Calculated properties

BeMoWB (Amm2, No. 38) was studied in DFT-r2SCAN, where its mean Bader charge (W) equals 0.35 e, its mean Bader charge (Mo) equals 0.07 e, its mean Bader charge (Be) equals 1.34 e and its mean Bader charge (B) equals -1.76 e. Within DFT-r2SCAN, Ru7Yb4Sb6 (Im-3m, No. 229) is found to have a nearest neighbours (Ru–Sb) of 2.71 Å and a nearest neighbours (Yb–Ru) of 3.06 Å. RhNi3Sr2As4 (P-4m2, No. 115) was studied in DFT-r2SCAN, where its calculated band gap equals 0.00 eV. InPd3Ti2 (P-3m1, No. 164) was studied in DFT-r2SCAN, where its unscreened plasma energy of free electrons equals 2.30 eV, its least unscreened plasma energy over polarisations equals 2.19 eV, its lowest plasmon equals 11.63 eV, its sunlight absorbed by an opaque piece equals 46 %, its daylight through a 10 nm film equals 33 % and its width of hyperbolic range equals 0.00 eV. Sr2IrAu3Sn4 (P-4m2) was studied in DFT-r2SCAN, where its formation energy equals -0.53 eV/atom. Within DFT-r2SCAN, α-Na2CO3 is found to have a volume of 12.0 Å³/atom. As measured, Na2CO3 (C2/m) has a volume of 11.52 Å³/atom (diffraction). Within r²SCAN+rVV10, K3SrMg2Cl9 (P-3m1) is found to have an electron density of states mass of 0.45 m_e, an effective density of conduction states at 300 K of 7.7e+18 per cm³, a distance to the next conduction band of 0.81 eV, a hole mass of 2.3 m_e, a hole density of states mass of 8.3 m_e and an effective density of valence states at 300 K of 6e+20 per cm³. Within DFT-HSE06, Sr5BaTe6 (C2/m, No. 12) is found to have a calculated band gap of 2.41 eV.